{"formula": "V3CdN", "sg": "Pm-3m", "xc": "DFT (PBEsol)", "density of states N(E) averaged over approximately E_F ± 0.2 eV [states/eV per atom]": 1.427, "modulus of rigidity (Hill average) [GPa]": 51.11, "Hill-averaged Young's modulus [GPa]": 142.0, "C11 [GPa]": 268.3, "C12 [GPa]": 184.9, "C44 [GPa]": 58.55}
{"formula": "zincblende ZnO", "experiment": "ZnO (phase not stated): electron mass = 0.24 m_e (single crystal, bare mass, above LO phonon frequency, Faraday effect)", "xc": "DFT (PBE)", "electron effective mass m* [m₀]": 0.12}
{"formula": "γ-MoC", "sg": "P-6m2", "xc": "SevenNet-0 (machine-learned potential)", "cell volume per atom [Å^3/atom]": 10.5}
{"formula": "MoCu", "sg": "P4/mmm", "case": "on the lattice of AuCu", "xc": "DFT (r2SCAN)", "calculated E_gap [eV]": 0.00}
{"formula": "TiMo3", "sg": "P2/m", "xc": "DFT (r2SCAN)", "lowest zone-center optical phonon frequency (negative if imaginary) [cm⁻¹]": 188.8}
{"formula": "Na2O", "sg": "Fm-3m", "case": "at 15 GPa", "experiment": "Na2O (Fm-3m) at ambient pressure: volume = 14.25 Å³/atom (diffraction)", "xc": "PBE+D3(BJ)", "cell volume per atom [Å^3/atom]": 11.4}
{"formula": "zincblende CdSe", "case": "-0.8% uniaxial strain along [001]", "experiment": "unstrained CdSe (sphalerite, F-43m): band gap = 1.7 eV (300 K, direct)", "xc": "HSE06@PBE", "calculated direct band gap [eV]": 1.353}
{"formula": "ordered CdSe0.5S0.5", "sg": "Cm", "xc": "PET-OMAD-S (machine-learned potential)", "cell volume per atom [Å^3/atom]": 26.4}
{"formula": "ZrHfCN", "sg": "P4/mmm", "case": "on the lattice of TiHfCN", "xc": "AM05", "density of states N(E) averaged over approximately E_F ± 0.2 eV [states/eV per atom]": 0.216, "mean Fermi velocity ⟨v_F⟩ [10⁵ m/s]": 8.918}
{"formula": "K2S", "sg": "Fm-3m", "xc": "PET-OMAD-S (machine-learned potential)", "remark": "without LO-TO splitting", "maximum zone-center phonon frequency (no LO-TO splitting) [cm⁻¹]": 163}
{"formula": "CaAlSiH", "sg": "P3m1", "case": "-1% biaxial strain in the (0001) plane", "xc": "PBEsol on HSE06 bands+SOC", "direction-averaged hole drift mobility at 300 K [cm² V⁻¹ s⁻¹]": 346.7, "mean μ_p within the strained plane at T = 300 K [cm² V⁻¹ s⁻¹]": 400.4, "mobility of holes along the normal to the strained plane at T = 300 K [cm² V⁻¹ s⁻¹]": 239.3}
{"formula": "GaBPSb", "sg": "P3m1", "case": "at 1.5 GPa", "xc": "DFT (PBEsol)", "cell volume per atom [Å^3/atom]": 18.7}
{"formula": "Zn3HgTe4", "sg": "P-43m", "xc": "Stillinger-Weber (force field)", "cell volume per atom [Å^3/atom]": 29.6}
{"formula": "B2 Mo0.5W0.5", "sg": "Pm-3m", "xc": "WC", "density of states N(E) averaged over approximately E_F ± 0.4 eV [states/eV per atom]": 0.541}
{"formula": "antifluorite Na2Se", "xc": "hybrid DFT (HSE06)", "calculated direct band gap [eV]": 3.021}
{"formula": "AlBN2", "sg": "P-4m2", "case": "+2% biaxial strain in the (110) plane", "xc": "DFT (PBEsol)", "Poisson's ratio (Voigt–Reuss–Hill average)": 0.216, "longitudinal sound velocity v_l (polycrystalline) [km/s]": 11.98, "v_t (polycrystal) [km/s]": 7.210, "Debye temperature from elastic constants [K]": 1176}